Calculated properties

According to HSE06+D3, rock-salt EuSe (Fm-3m) has a calculated band-gap energy of 0.59 eV. Experiment gives it a band gap of 1.8 eV (298 K).

According to r²SCAN+D4, Fe₂MnGa (Fm-3m) has a mean atomic volume of 12.6 Å3/atom.

According to r²SCAN with its own U and V, FeOCl (Pmmn) (on the r2SCAN+U+rVV10 structure) has a calculated band-gap energy of 3.02 eV. In experiments on FeOCl (Pmmn), the band gap is 1.9 eV.

According to SCAN, rocksalt PbTe has a C33 of 114 GPa, a C44 of 15.6 GPa and a C66 of 15.6 GPa. Measurements on it find a C44 of 13.43 GPa (single crystal, 303.2 K).

According to MS2, Ti₅Ge₃ (P6₃/mcm) has an enthalpy of formation of -0.78 eV/atom. Measurements on it find a formation enthalpy of -558.4 kJ/mol (powder, 298 K, Knudsen effusion mass spectrometry).

At the r²SCAN+D4 level, schreibersite (Fe₃P) shows an incompressibility of 179 GPa. In experiments on Fe3P (I-4), the bulk modulus is 159 GPa (tetragonal schreibersite, powder, 300 K, synchrotron X-ray diffraction in diamond anvil cell).

According to DFT-PBEsol, Ca₄LaO(BO₃)₃ (Cm) has a C33 of 157 GPa, a C44 of 31.7 GPa and a C66 of 43.3 GPa.

At the r²SCAN+D3 level, Bi2O2Se (I4/mmm) shows an enthalpy of formation of -1.10 eV/atom. In the lab, Bi2O2Se (I4/mmm) shows a formation enthalpy of -437.7 kJ/mol (298 K, temperature dependence of measured decomposition pressure).

At the DFT-PBEsol level, Ba₂YInTe₅ (Cmc2₁) shows an enthalpy of formation of -1.31 eV/atom.

According to r²SCAN+D3, o-Ni₄B₃ has an enthalpy of formation of -0.30 eV/atom. In experiments on it, the formation enthalpy is -179.1 kJ/mol, or -0.2652 eV/atom (orthorhombic, 298 K).

At the SCAN level, orthorhombic CsPbBr₃ shows an enthalpy of formation of -1.43 eV/atom.

At the TASK level, Tl2S (R3) (on the r2SCAN+rVV10 structure) shows a calculated band-gap energy of 1.85 eV. Experimentally, Tl2S (R3) has a band gap of 1.12 eV (anti-CdI2-type superstructure, optical absorption).